- AlGa3Se4F4 (space group P3m1): rVV10 B0 33 GPa
- hafnium trisulfide (HfS3) (space group P21/m), -4.5% strain along [010], no Poisson relaxation: DD-PBE0 calculated lowest direct bandgap 1.417 eV; vs experimental value: HfS3 (monoclinic ZrSe3-type, P21/m): smallest direct gap 2.3 eV (nanostructure, UV-vis-NIR absorption)
- GaAlSb2 (gallium aluminum antimonide) (space group R3m), under 4 GPa: HSE12s calculated bandgap energy 1.3 eV
- ZrHfN2 (zirconium hafnium nitride) (space group R-3m), fixed YHfN2 cell: PBEsol near-Fermi-level density of states (DOS, window half-width ≈ 0.2 eV) 0.343 states/eV per atom, mean Fermi velocity ⟨vF⟩ 7.881 10⁵ m/s, orientationally averaged unscreened plasma frequency 7.367 eV, in-plane Drude plasma frequency 7.663 eV, directionally averaged resistivity–mean free path product 8.156 10⁻¹⁶ Ω m², ρ0λ within the basal plane 7.695 10⁻¹⁶ Ω m²
- ZnHgSTe (space group R3m): MACE-MPA-0 (machine-learned potential) B0 42 GPa
- Li2YSbTe4 (space group P2/m): PBEsol (remark: doubtful) conduction-band effective mass 0.25 m_e
- Pd-Al compound PdAl2 (space group Fm-3m), sheared by +4.5% between the [110] and [001] axes: HSE12 near-Fermi-level density of states (DOS, window half-width ≈ 0.2 eV) 0.310 states/eV per atom, mean Fermi velocity ⟨vF⟩ 12.99 10⁵ m/s, strain energy Es 5.116 meV per atom, shear stress 1.958 GPa
- Lu6TeO12 (space group R-3): PBEsol mean atomic volume 13 Å3/atom
- Ni-Rh-Al compound NiRhAl2 (space group P3m1): PBEsol ρ(300 K) 16 micro-ohm cm
- LaSc2Si3 (lanthanum scandium silicide) (space group P4/mmm), fixed LaSc2Al3 cell: HSE06 calculated bandgap energy 0.0 eV
- Ba3HfTi2O9 (barium hafnium titanium oxide) (space group P-3m1): MGGAC calculated bandgap energy 2.8 eV
- BaPtAs2 (barium platinum arsenide) (space group P2/m): MS2 ΔHf -0.9 eV per atom
- ZnHg2CdTeS3 (space group Cm): Stillinger-Weber (force field) B0 67 GPa
- Na3Hg2In3Te8 (sodium mercury indium telluride) (space group P-4): HSE06 calculated bandgap energy 1.3 eV
- HgBi2F8 (mercury bismuth fluoride) (space group C2/m): DSH calculated bandgap energy 6.7 eV
- HfPdAgGa (space group F-43m): PBEsol mean atomic volume 17 Å3/atom